Simulation summary

Crystal & Symmetry & System & Functional & Remark & Result & measured \\
\hline
ordered Cd0.5Zn0.5O & Pmmm & - & rev-vdW-DF2 & - & crystallographic density Dx 7.048 g/cc; average nearest-neighbour interatomic distance 2.141 Å; unit-cell edge length a 2.862 Å; b-axis length 3.093 Å; unit-cell parameter c 5.583 Å; mean bond length between the Cd site and its 4 nearest neighbours 2.514 Å & - \\
Hf2KLuSe6 & Amm2 & - & DFT (PBEsol) & - & crystallographic density Dx 6.228 g/cc; average nearest-neighbour interatomic distance 2.685 Å; unit-cell edge length a 10.24 Å; b-axis length 7.247 Å; unit-cell parameter c 7.508 Å; mean bond length between the Lu site and its 5 nearest neighbours 2.820 Å & - \\
ordered Hf0.375Ti0.625N & P-4m2 & - & DFT (PBE) & - & crystallographic density Dx 8.772 g/cc; average nearest-neighbour interatomic distance 2.154 Å; unit-cell edge length a 4.383 Å; unit-cell parameter c 8.740 Å & - \\
CoFe2In & P4/mmm & - & DFT (PBE) & - & crystallographic density Dx 8.662 g/cc; average nearest-neighbour interatomic distance 2.634 Å; unit-cell edge length a 3.725 Å; unit-cell parameter c 3.944 Å; mean bond length between the In site and its 12 nearest neighbours 2.686 Å & - \\
Ag3Pt & Pm-3m & +1.5% biaxial strain in the (001) plane & DFT (r2SCAN) & - & crystallographic density Dx 12.84 g/cc; average nearest-neighbour interatomic distance 2.856 Å; d_min(Ag–first shell) 2.856 Å; maximum first-shell bond length around silver 2.910 Å; ε⊥ (normal to the (001) plane) -2.327 % & - \\
O4TiV & I-4m2 & started as Pmn21 & DFT (PBEsol) & - & crystallographic density Dx 4.124 g/cc; average nearest-neighbour interatomic distance 1.908 Å; unit-cell edge length a 3.739 Å; unit-cell parameter c 9.380 Å; minimum nearest-neighbour distance for V 1.900 Å & - \\
AlAs4B3 & Imm2 & - & PBE+D3(BJ) & - & crystallographic density Dx 3.929 g/cc; average nearest-neighbour interatomic distance 2.007 Å; unit-cell edge length a 3.509 Å; b-axis length 13.83 Å; unit-cell parameter c 6.255 Å; mean first-shell distance ⟨R⟩ for the As site 2.009 Å & - \\
GaN4Sc2Y & P4/mmm & - & DFT (PBE) & - & crystallographic density Dx 5.223 g/cc; average nearest-neighbour interatomic distance 2.140 Å; unit-cell edge length a 3.290 Å; unit-cell parameter c 8.946 Å; mean bond length between the Ga site and its 6 nearest neighbours 2.242 Å & - \\
O6Pb2SnZr & Pmm2 & - & DFT (r2SCAN) & - & crystallographic density Dx 8.401 g/cc; average nearest-neighbour interatomic distance 2.110 Å & - \\
L12 Ni3Pt & Pm-3m & - & DFT (PBE) & - & crystallographic density Dx 12.62 g/cc; average nearest-neighbour interatomic distance 2.585 Å; unit-cell edge length a 3.655 Å; mean bond length between the Pt site and its 12 nearest neighbours 2.585 Å & a = 3.67 Å (cP4) \\
ordered Hf0.5Ti0.5N & P-6m2 & - & DFT (PBE) & - & crystallographic density Dx 9.878 g/cc; average nearest-neighbour interatomic distance 2.191 Å; unit-cell edge length a 3.059 Å; unit-cell parameter c 5.278 Å; mean bond length between the Ti site and its 6 nearest neighbours 2.177 Å & - \\
tetragonal thallium indium telluride & - & - & DFT (r2SCAN) & - & crystallographic density Dx 6.990 g/cc; average nearest-neighbour interatomic distance 3.035 Å; unit-cell edge length a 8.658 Å; unit-cell parameter c 7.282 Å; mean bond length between the Te site and its 2 nearest neighbours 2.833 Å & a = 8.48, c = 7.189 Å (tetragonal TlSe-type (B37), powder, X-ray diffraction) \\
HfZrS4 & P-4m2 & - & DFT (PBE) & - & crystallographic density Dx 5.338 g/cc; average nearest-neighbour interatomic distance 2.541 Å; unit-cell edge length a 4.395 Å; unit-cell parameter c 6.408 Å; mean bond length between the S site and its 2 nearest neighbours 2.541 Å & - \\
ordered Mg0.5Zn0.5Al2Te4 & F-43m & - & DFT (PBEsol) & - & crystallographic density Dx 5.198 g/cc; average nearest-neighbour interatomic distance 2.724 Å; unit-cell edge length a 11.59 Å; mean bond length between the Te site and its 4 nearest neighbours 2.768 Å & - \\
GeSc2Te4 & I-4m2 & - & DFT (r2SCAN) & - & crystallographic density Dx 5.472 g/cc; average nearest-neighbour interatomic distance 2.906 Å; unit-cell edge length a 5.907 Å; unit-cell parameter c 11.71 Å; mean bond length between the Sc site and its 6 nearest neighbours 2.935 Å & - \\
CsCl-type CaHg & - & - & DFT (PBEsol) & - & crystallographic density Dx 7.756 g/cc; average nearest-neighbour interatomic distance 3.223 Å; unit-cell edge length a 3.721 Å; mean bond length between the Ca site and its 8 nearest neighbours 3.223 Å & a = 3.75 Å (cubic) \\
Hf2LaO7Sc & Immm & C2 order with 67% unlike pairs & DFT (PBEsol) & doubtful: the cells may differ in a second way, such as a distortion that only some of them made, so their differences needn't come from the stated change & crystallographic density Dx 7.920 g/cc; average nearest-neighbour interatomic distance 2.102 Å; unit-cell edge length a 7.106 Å; b-axis length 7.302 Å; unit-cell parameter c 10.55 Å & - \\
AgNbO6Sr2 & Fm-3m & - & DFT (PBE) & - & crystallographic density Dx 5.660 g/cc; average nearest-neighbour interatomic distance 2.174 Å; unit-cell edge length a 8.213 Å; mean bond length between the Ag site and its 6 nearest neighbours 2.136 Å & - \\
fluorite CdF2 & Fm-3m & - & DFT (PBE) & - & crystallographic density Dx 6.034 g/cc; average nearest-neighbour interatomic distance 2.378 Å; unit-cell edge length a 5.491 Å; mean bond length between the Cd site and its 8 nearest neighbours 2.378 Å & density = 6.382 g/cm³ (293 K, given as specific gravity), a = 5.389 Å (fluorite) \\
ScBiSe2Te & R3m & - & PBE+D3(BJ) & - & crystallographic density Dx 6.611 g/cc; average nearest-neighbour interatomic distance 2.823 Å; unit-cell edge length a 4.028 Å; unit-cell parameter c 28.93 Å; mean bond length between the Bi site and its 6 nearest neighbours 3.063 Å & - \\
Ag5In3O4 & C2/m & - & DFT (PBEsol) & - & crystallographic density Dx 7.118 g/cc; average nearest-neighbour interatomic distance 2.280 Å; unit-cell edge length a 10.48 Å; b-axis length 6.241 Å; unit-cell parameter c 7.596 Å; conventional-cell β 117.2 ° & - \\
ordered Mg0.5Zn0.5O & P4/nmm & - & DFT (PBE) & - & crystallographic density Dx 5.098 g/cc; average nearest-neighbour interatomic distance 2.127 Å; unit-cell edge length a 3.038 Å; unit-cell parameter c 8.588 Å; mean bond length between the Zn site and its 4 nearest neighbours 2.148 Å & - \\
spinel Sn3N4 & Fd-3m & - & DFT (PBE) & - & crystallographic density Dx 7.180 g/cc; average nearest-neighbour interatomic distance 2.145 Å; unit-cell edge length a 9.136 Å; minimum nearest-neighbour distance for Sn 2.122 Å & density = 7.42 g/cm³ (γ, spinel), a = 9.037 Å (powder, neutron diffraction) \\
KNaCr2Se4 & C2/m & spins alternating (100) planes & DFT (PBEsol) & - & crystallographic density Dx 4.669 g/cc; average nearest-neighbour interatomic distance 2.660 Å & - \\